DFT results

tetragonal TiNiGe in P4/nmm, Ta substitutional on Ti (TaTi), 1 in 8
functional: WC
DOS near EF (about ±0.4 eV): 0.590 states/eV per atom

orthorhombic KHS in Pmc2_1
functional: DFT-PBEsol
length of lattice vector a: 8.440 angstrom
b: 4.632 angstrom
lattice constant c: 9.252 angstrom

cubic Ba3Ta4O12 in Im-3m
functional: hybrid DFT (HSE06)
DOS near EF (about ±0.4 eV): 0.141 states/eV per atom

W3AgRh8 in P1, far pair
functional: PET-MAD-S 1.6 (machine-learned potential)
pair binding energy (negative = bound): 0.091 eV

monoclinic Y2Hf2N3 in C2/m
functional: DFT-PBEsol
lowest zone-center optical phonon frequency (negative if imaginary): 112.9 1/cm

cubic Mg4SeO3 in Pm-3m
functional: LAK
remark: doubtful: the cell and its end members may not have kept one structure
energy of mixing ΔE_mix (reference states: MgO and MgSe, both in space group Fm-3m): 562.2 meV/atom

rhombohedral Ca2Ir3Rh in R-3m
functional: DFT (r2SCAN)
DOS near EF (about ±0.4 eV): 0.871 states/eV per atom

rhombohedral CdSnSeTe in R3m, free-standing 2D crystal, 4 layers
functional: r²SCAN+D3(BJ)
mean nearest-neighbour (NN) spacing: 2.760 angstrom
distance between the outermost atomic planes: 29.67 angstrom
average interlayer spacing: 8.171 angstrom

LaZrPd2Sb2 in P-3m1, (11-20) surface, 9.1 Å film
functional: DFT (r2SCAN)
surface energy: 1.11 J/m2

orthorhombic CrSbS3 in Pnma
functional: mBEEF
theoretical electronic band gap: 1.30 eV
measured: band gap 0.9 eV (resistivity against temperature)

monoclinic Zn3SeTe2 in Cc, (010) facet, 6.3 Å film
functional: GAM
E_vac − E_CBM: 3.47 eV

orthorhombic CsK2CdF5 in Immm, (010) facet, 9.6 Å film
functional: DFT (r2SCAN)
E_vac − E_CBM: 2.75 eV